compound & space group & case & theory & remark & highest zone-center phonon [cm-1] & expt. \\
\hline
trigonal Mg4SeTe3 & P3m1, trigonal & +1% biaxial strain in the (0001) plane & GGA-PBE & without LO-TO splitting & 290 & - \\
ZB GaAs & - & - & RPBE & without LO-TO splitting & 248 & highest zone-centre phonon = 267.5 cm⁻¹ (zone-centre TO phonon) \\
InAlSb2 & P-4m2 & +2.4% uniaxial strain along [001] & GGA-PBEsol & without LO-TO splitting & 309 & - \\
Ge3Si3N8 & C2 & +2.4% uniaxial strain along [001], other dimensions held & GGA-PBEsol & without LO-TO splitting & 881 & - \\